According to DFT (r2SCAN), IrNiSi4 (No. 123) has a heat of formation of -0.47 eV/atom.
At the DFT-PBEsol level, BaZrPb2S7 (No. 74) shows a density of electronic states g(E) within roughly 0.4 eV on either side of the Fermi level of 0.328 states/eV per atom.
At the DFT-PBE level, a nanosheet of Ta4MoS10 shows an E_vac − EF of 5.88 eV.
According to DFT-PBE, BaGe (No. 63) (+2% uniaxial strain along [001], other dimensions held) (remark: doubtful: it includes the strain energy of another functional's geometry) has a strain energy per atom of -5.641 meV atom⁻¹.
At the DFT (LDA) level, TaMoGeSi3 (P4mm) shows a density of 8.584 g/cm^3, a mean nearest-neighbour (NN) spacing of 2.621 Å, a cell length a of 3.232 Å, a length of lattice vector c of 8.034 Å and a ⟨dNN⟩ (Ta site, 10-fold coordination) of 2.661 Å.
At the DFT (LDA) level, InGaPAs (No. 160) (+1.5% biaxial strain in the (0001) plane) shows an atomic volume of 24.0 Å³ per atom.
According to GW (G0W0@PBE), GeSi3O8 (No. 71) (+6.75% shear strain between [010] and [100]) has a computed minimum vertical band gap of 6.525 eV.
According to DFT-PBEsol, Ca3CTe (No. 221) (-2.25% uniaxial strain along [001]) has a strain energy per atom of 3.965 meV atom⁻¹ and an axial stress under uniaxial loading (tensile positive) of -2.480 GPa.
According to PET-OMat-S (machine-learned potential), ZrHfGeN (No. 160) (+3% uniaxial strain along [0001]) has an atomic volume of 15.9 Å³ per atom.
According to DFT-PBE, PtNiSi (P63/mmc) (at 2.5 GPa) has a D(EF) of 0.626 states/eV per atom.
At the PBE+D3(BJ) level, Zr3S2Se4 (No. 164) shows an atomic volume of 23.5 Å³ per atom.
According to DFT (r2SCAN), InAgB2C2 (No. 164) has a density of electronic states g(E) within roughly 0.2 eV on either side of the Fermi level of 0.172 states/eV per atom.
In the lab, unstrained NaCrO2 (α-NaFeO2 type, R-3m) shows a = 2.968, c = 15.94 Å. According to DFT-PBEsol, O3-NaCrO2 (No. 166) (-3% uniaxial strain along [1-100]) (remark: not the ground state) has a cell length a of 2.925 Å, a length of lattice vector c of 15.89 Å, a density of 4.445 g/cm^3, a mean nearest-neighbour (NN) spacing of 2.068 Å, a shortest Cr–X distance (X in the first shell) of 1.981 Å and a largest Cr–ligand distance in the first coordination shell of 2.006 Å.
At the MACE-MPA-0 (machine-learned potential) level, SrCu4As2 (R-3m) (-3% biaxial strain in the (0001) plane, other dimensions held) shows a strain energy per atom of 23.30 meV atom⁻¹ and an avg. in-plane stress (+ = tension) of -7.887 GPa.
Measurements on BN (hexagonal (h-BN), P63/mmc) find a smallest direct gap of 6.45 eV (film, doped, 300 K, photocurrent excitation spectroscopy). At the hybrid DFT (HSE06) level, wurtzite BN (+3.38% shear strain between [1-100] and [11-20]) shows a computed minimum vertical band gap of 9.528 eV.
According to PET-OMat-S (machine-learned potential), PbSrTi2O6 (No. 99) (+3% uniaxial strain along [110], other dimensions held) has a strain energy per atom of 9.447 meV atom⁻¹ and an axial stress under uniaxial loading (tensile positive) of 7.677 GPa.
At the DFT-PBEsol level, FePt2Ni (No. 123) shows a density of electronic states g(E) within roughly 0.2 eV on either side of the Fermi level of 0.866 states/eV per atom, a mean Fermi velocity ⟨vF⟩ of 3.405 10⁵ m/s, a spin polarisation of the electronic states near the Fermi level of -54.47 %, a maximum spin magnetic moment on a single atom of 3.107 μ_B, a directionally averaged bare plasma frequency of 6.054 eV and a bare in-plane plasma frequency ωp,ab of 6.184 eV.
According to PET-MAD-S 1.6 (machine-learned potential), a nanosheet of SrHfTe6 (remark: without LO-TO splitting) has a top zone-centre optical mode of 161 cm-1.
At the PBE+D3(BJ) level, VPtS2Se2 (No. 164) shows a heat of formation of -0.55 eV/atom.
According to PBE0, Bi4SSe3I4 (Pm) has a computed minimum vertical band gap of 2.858 eV.
At the PBE+D3(BJ) level, Ta2W2S7Se (P3m1) shows a density of 7.769 g/cm^3, a mean nearest-neighbour (NN) spacing of 2.448 Å, a cell length a of 3.243 Å, a length of lattice vector c of 24.24 Å and a ⟨dNN⟩ (W site, 6-fold coordination) of 2.451 Å.
At the HSE06@PBE level, CdZn3SeTe3 (No. 156) (at 1.5 GPa) shows a computed Eg of 1.04 eV.
According to DFT-PBE, Pb3SiGe4 (No. 215) (on the lattice of Sn3SiGe4) has a mean nearest-neighbour (NN) spacing of 2.529 Å and a ⟨dNN⟩ (Pb site, 4-fold coordination) of 2.692 Å.
According to DFT-PBE, Mo6Cr7 (No. 166) has a density of 8.781 g/cm^3, a mean nearest-neighbour (NN) spacing of 2.512 Å, a cell length a of 4.828 Å, a length of lattice vector c of 26.41 Å and a mean distance between the Mo site and its first-shell neighbors of 2.857 Å.
At the DFT-PBE level, MnCoNi6 (No. 123) shows a density of electronic states g(E) within roughly 0.2 eV on either side of the Fermi level of 1.158 states/eV per atom, a spin polarisation of the electronic states near the Fermi level of -66.11 % and a maximum spin magnetic moment on a single atom of 3.374 μ_B.
According to SevenNet-l3i5 (machine-learned potential), IrPt (No. 65) has an atomic volume of 15.4 Å³ per atom.
At the optB88-vdW level, WMoO4 (No. 187) (-2% biaxial strain in the (0001) plane) shows an average electron effective mass of 0.68 mₑ.
According to DFT-PBEsol, Ti2GeSi3 (No. 5) (-1.5% biaxial strain in the (001) plane) has a cell length a of 4.748 Å, a lattice parameter b of 8.154 Å, a length of lattice vector c of 4.918 Å, a density of 5.030 g/cm^3, a mean nearest-neighbour (NN) spacing of 2.545 Å and a shortest Ti–X distance (X in the first shell) of 2.551 Å.
At the revPBE level, PdCuSn8 (No. 21) (on the lattice of PdAuSn8) shows a density of electronic states g(E) within roughly 0.2 eV on either side of the Fermi level of 0.438 states/eV per atom.
According to PET-MAD-S 1.6 (machine-learned potential), Ag2CuIn (P3m1) (+0.75% biaxial strain in the (0001) plane) has a strain energy per atom of 0.578 meV atom⁻¹ and an avg. in-plane stress (+ = tension) of 0.669 GPa.
At the DFT (LDA) level, Al3PAs2 (No. 156) (+4.5% shear strain between [11-20] and [0001]) shows a computed minimum vertical band gap of 2.076 eV.
When ZnCr2O4 (Fd-3m) is measured, the volume is 10.32 Å³/atom (298 K, diffraction). At the rigid-ion Morse (force field) level, ZnCr2O4 (No. 141) (remark: doubtful) shows an atomic volume of 10.4 Å³ per atom.